Computed values

With MACE-MPA-0 (machine-learned potential), we obtain for SrHfO3 (space group Cmcm) a volume of 14 Å³ per atom.
Calculations on brannerite-type ZnV2O6 with DFT (PBEsol) yield a volume of 11 Å³ per atom. In experiments on ZnV2O6 (C2), the volume is 11.07 Å³/atom (diffraction).
Calculations on Mg3Se2Te (space group P3m1) (-0.75% biaxial strain in the (0001) plane) with WC yield a volume of 29 Å³ per atom.
With DFT (PBEsol), we obtain for BaSrHf2O6 (space group P4/mmm, no. 123) (biaxial ε∥ = +2%, (100) plane) a volume of 14 Å³ per atom.
With DFT (PBE), we obtain for Tb2Co21C6 (space group Fm-3m) a volume of 10 Å³ per atom.
With SevenNet-0+D3(BJ) (machine-learned potential), we obtain for low quartz (SiO2) ([0001] axis strained uniaxially by +2.4%) a volume of 13 Å³ per atom. Measurements on unstrained SiO2 (P3121) find a volume of 12.58 Å³/atom (diffraction).
With DFT (PBEsol), we obtain for Ag3NbS4 (space group P-43m, no. 215) a volume of 26 Å³ per atom.
With DFT (PBE), we obtain for Os3NiSb3As5 (space group Pm) a volume of 19 Å³ per atom.